In2PAs (Pmn21), +1.5% shear strain between [010] and [001] / GGA-PBEsol / total energy per atom referenced to zero strain 0.442 meV per atom / shear stress component 0.352 GPa
Mo1 O9 W2 (Cmmm, No. 65), +1.5% shear deformation between [100] and [010] / PW91 / theoretical Eg^dir 0.430 eV
Cr2AlB2 MAB phase, -0.5% isotropic strain within the (100) plane / GGA-PBEsol / a-axis length 2.909 Å / lattice constant b 10.92 Å / cell length c 2.887 Å / ρ 5.526 g/cm³ / avg. NN distance rNN 2.006 Å / d_min(Cr–first shell) 2.143 Å; vs observed: Cr2AlB2 (Cmmm): a = 2.939, b = 11.06, c = 2.971 Å (powder X-ray diffraction, on the paper's own axes)
zinc-blende GaN (F-43m) / r2SCAN+D4 / average volume per atom 11.3 A^3/atom; vs observed: GaN (P63mc): volume = 11.52 Å³/atom (diffraction)
O10 P1 Ta1 V2 (P4, No. 75) / SevenNet-l3i5 (machine-learned potential) / lowest zone-centre optic mode frequency (negative when imaginary) 48.97 1/cm
C2 Nb1 Ti1 (P4/mmm, No. 123), pressure: 4.5 GPa / r²SCAN / mean density of states in a window of roughly ±0.2 eV centred on EF 0.305 states/eV per atom / mean Fermi speed 6.640 10⁵ m/s
Li6BiSbO8 (P2) / MACE-MPA-0 (machine-learned potential) / average volume per atom 10.3 A^3/atom
Al4 As2 P1 Sb1 (Cm, No. 8) / r²SCAN / hole effective mass mh* harmonically averaged over directions 0.270 mₑ
Al1 Mo1 N1 (P4/nmm, No. 129) / PET-MAD-S 1.6 (machine-learned potential) / c11 376.6 GPa / c12 152.1 GPa / c13 118.3 GPa / c33 296.2 GPa / c44 -88.54 GPa
Mg5Cd3S8 (P222) / GGA-PBEsol / a-axis length 5.694 Å / lattice constant b 5.726 Å / cell length c 11.45 Å / ρ 3.182 g/cm³ / avg. NN distance rNN 2.459 Å / d_min(S–first shell) 2.443 Å
Mo1 O6 Te1 (P4mm, No. 99) / GGA-PBE / c33 316.4 GPa / c44 60.69 GPa / Poisson's ratio (Hill) 0.235 / polycrystalline longitudinal sound velocity 7.914 km s⁻¹ / transverse acoustic velocity vT in polycrystalline form 4.657 km s⁻¹ / θD^el 637.0 K
Gd3CeO4 (Amm2) / SevenNet-0 (machine-learned potential) / enthalpy of formation -2.75 eV per atom